Simulation summary

Compound & Symmetry & Case & Method & Remark & Result & observed \\
\hline
ordered Ta0.5Nb0.5As0.5P0.5 & Imm2 & under +6.75% shear between [001] and [010] & WC & doubtful & density of electronic states g(E) within roughly 0.2 eV on either side of the Fermi level 0.115 states/eV per atom & - \\
iron manganese aluminum oxide (Fe2MnAlO6) & P4/mmm & at 8 GPa & r2SCAN & - & magnetic moment per atom 1.20 μB per atom & - \\
MnFeNiAl intermetallic & F-43m & - & MACE-MPA-0 (machine-learned potential) & - & ΔH_f -0.29 eV/atom & - \\
Ba2CdGeO5 & Pmm2 & at 6 GPa & LAK & - & density of electronic states g(E) within roughly 0.2 eV on either side of the Fermi level 0.149 states/eV per atom & - \\
ordered Ge0.5Si0.5O2 & Cmmm & - & revTPSS & - & calculated VBM–CBM gap 2.92 eV & - \\
Ag2CuSn & P21/m & +1% uniaxial strain along [001] & LDA (VWN) & - & calculated VBM–CBM gap 0.00 eV & - \\
LiSbO2 & P3m1 & - & PBE+D3(BJ) & - & ΔH_f -1.41 eV/atom & - \\
alpha-Si3N4 & P31c & -3% biaxial strain in the (0001) plane & PBEsol & - & directional harmonic mean hole mass ⟨1/m_h*⟩⁻¹ 1.590 m_e; average of the two in-plane principal stresses (tension taken as positive) -14.44 GPa & - \\
magnesium monoxide & P42/mnm & - & rigid-ion Morse (force field) & - & average volume per atom 12.6 Å³ per atom & MgO (Fm-3m): volume = 9.31 Å³/atom (296 K, diffraction) \\
Ti2Ni2N3F3 & R3 & +2% biaxial strain parallel to (0001), zero out-of-plane strain & PBE & - & calculated VBM–CBM gap 0.30 eV & - \\
Fe4Co3Ni intermetallic & P4/mmm & +1.5% strain applied along the [110] axis & PBE & - & lattice parameter along the a axis 4.044 Å; unit-cell parameter c 5.645 Å; ρ_calc 8.258 g/cc; nearest-neighbor distance averaged over all atoms 2.463 Å; minimum distance from Ni to its nearest neighbors 2.471 Å; distance from nickel to the furthest atom in its first coordination sphere 2.471 Å & - \\
Zr2V2WRe intermetallic & C2/m & - & PBEsol & - & ΔH_f -0.24 eV/atom & - \\